Simulation summary

AlB3N2As2 (Cm)
functional: PET-MAD-S 1.6 (machine-learned potential)
remark: without LO-TO splitting
highest optical phonon frequency at Γ: 905 cm⁻¹

Ca2ZnO2Cl2 (I4/mmm)
functional: SevenNet-0 (machine-learned potential)
remark: without LO-TO splitting
highest optical phonon frequency at Γ: 582 cm⁻¹

Cd2SeTe (P3m1), +0.75% biaxial strain in the (0001) plane
functional: DFT (PBE)
remark: without LO-TO splitting
highest optical phonon frequency at Γ: 163 cm⁻¹

lead selenide PbSe, 2D form
functional: PET-MAD-S 1.6 (machine-learned potential)
remark: without LO-TO splitting
highest optical phonon frequency at Γ: 192 cm⁻¹

HgCd3S2Se2 (P3m1), ε_biax = +3% in the (0001) plane, all other strains zero
functional: DFT (PBEsol)
remark: without LO-TO splitting
highest optical phonon frequency at Γ: 264 cm⁻¹

hafnium nitride HfN (Fm-3m), at p = 9 GPa
functional: PET-OMat-S (machine-learned potential)
remark: without LO-TO splitting
highest optical phonon frequency at Γ: 508 cm⁻¹

calcium magnesium iron hydride CaMgFeH6 (F-43m)
functional: SevenNet-0 (machine-learned potential)
remark: without LO-TO splitting
highest optical phonon frequency at Γ: 2029 cm⁻¹

α-LiAlO2 (R-3m)
functional: DFT (PBEsol)
remark: without LO-TO splitting
highest optical phonon frequency at Γ: 714 cm⁻¹

gallium antimonide GaSb
functional: DFT (r2SCAN)
remark: without LO-TO splitting
highest optical phonon frequency at Γ: 223 cm⁻¹
measured: highest zone-centre phonon 226 cm⁻¹ (by Raman scattering, on a bulk sample)

gallium phosphide GaP, at the lattice parameters of GaAs
functional: PET-OMAD-S+D3(BJ) (machine-learned potential)
remark: without LO-TO splitting
highest optical phonon frequency at Γ: 310 cm⁻¹
measured: unstrained GaP (zinc blende, F-43m): highest zone-centre phonon 367 cm⁻¹ (Raman spectroscopy)

ZnSiN2 (R3m)
functional: PBE+D3(BJ)
remark: without LO-TO splitting
highest optical phonon frequency at Γ: 1006 cm⁻¹

HfSi2Ge3 (I-4m2)
functional: DFT (PBEsol)
remark: without LO-TO splitting
highest optical phonon frequency at Γ: 362 cm⁻¹

γ-P3N5 (Imm2), -1.2% uniaxial strain along [001]
functional: DFT (PBEsol)
remark: without LO-TO splitting
highest optical phonon frequency at Γ: 1164 cm⁻¹

magnesium tin nitride MgSnN2 (R3m), ε_biax = +3% in the (11-20) plane, all other strains zero
functional: DFT (PBEsol)
remark: without LO-TO splitting
highest optical phonon frequency at Γ: 630 cm⁻¹

KSrZrNbO6 (F-43m)
functional: optB88-vdW
remark: without LO-TO splitting
highest optical phonon frequency at Γ: 859 cm⁻¹

BaMgFeH6 (F-43m)
functional: SevenNet-0 (machine-learned potential)
remark: without LO-TO splitting
highest optical phonon frequency at Γ: 1719 cm⁻¹

HfTiSe4 (Cmmm)
functional: PET-MAD-S 1.6 (machine-learned potential)
remark: without LO-TO splitting
highest optical phonon frequency at Γ: 294 cm⁻¹

L12-ordered PtFe3
functional: EAM (force field)
remark: without LO-TO splitting
highest optical phonon frequency at Γ: 262 cm⁻¹

ordered Sr0.5Ca0.5H2 (Pmn21)
functional: SevenNet-l3i5 (machine-learned potential)
remark: without LO-TO splitting
highest optical phonon frequency at Γ: 1121 cm⁻¹

SnSi3C4 (P3m1), -3% biaxial strain in the (0001) plane
functional: DFT (PBEsol)
remark: without LO-TO splitting
highest optical phonon frequency at Γ: 929 cm⁻¹

RuSi2 (Fm-3m)
functional: PET-MAD-S 1.6 (machine-learned potential)
remark: without LO-TO splitting
highest optical phonon frequency at Γ: 254 cm⁻¹

Ti2CN (R-3m)
functional: SevenNet-l3i5 (machine-learned potential)
remark: without LO-TO splitting
highest optical phonon frequency at Γ: 652 cm⁻¹

SrSi2 (P4132)
functional: DFT (PBEsol)
remark: without LO-TO splitting
highest optical phonon frequency at Γ: 418 cm⁻¹

zinc telluride ZnTe, (001) biaxial strain, ε = +2%
functional: bond-order (force field)
remark: without LO-TO splitting
highest optical phonon frequency at Γ: 238 cm⁻¹
measured: unstrained ZnTe (zinc blende, F-43m): highest zone-centre phonon 177 cm⁻¹ (single crystal, 300 K, off-resonance Raman)

Ta2VC3 (I4/mmm)
functional: PET-OMat-S (machine-learned potential)
remark: without LO-TO splitting
highest optical phonon frequency at Γ: 748 cm⁻¹

Al2PSb (P-4m2)
functional: DFT (PBE)
remark: without LO-TO splitting
highest optical phonon frequency at Γ: 373 cm⁻¹

Be (P63/mmc)
functional: revPBE
remark: without LO-TO splitting
highest optical phonon frequency at Γ: 678 cm⁻¹

lithium nitride Li3N (P6/mmm), (0001) biaxial strain, ε = +1%
functional: DFT (PBEsol)
remark: without LO-TO splitting
highest optical phonon frequency at Γ: 686 cm⁻¹

GaInB2N4 (Cm)
functional: SevenNet-0 (machine-learned potential)
remark: without LO-TO splitting
highest optical phonon frequency at Γ: 868 cm⁻¹

antiperovskite Li3OCl
functional: DFT (PBEsol)
remark: without LO-TO splitting
highest optical phonon frequency at Γ: 562 cm⁻¹

tetrataenite (NiFe)
functional: EAM (force field)
remark: without LO-TO splitting
highest optical phonon frequency at Γ: 511 cm⁻¹

Al-Cu compound AlCu (P-6m2)
functional: EAM (force field)
remark: doubtful: it relaxed to a cell whose proportions differ from the given one's by over 8%; without LO-TO splitting
highest optical phonon frequency at Γ: 285 cm⁻¹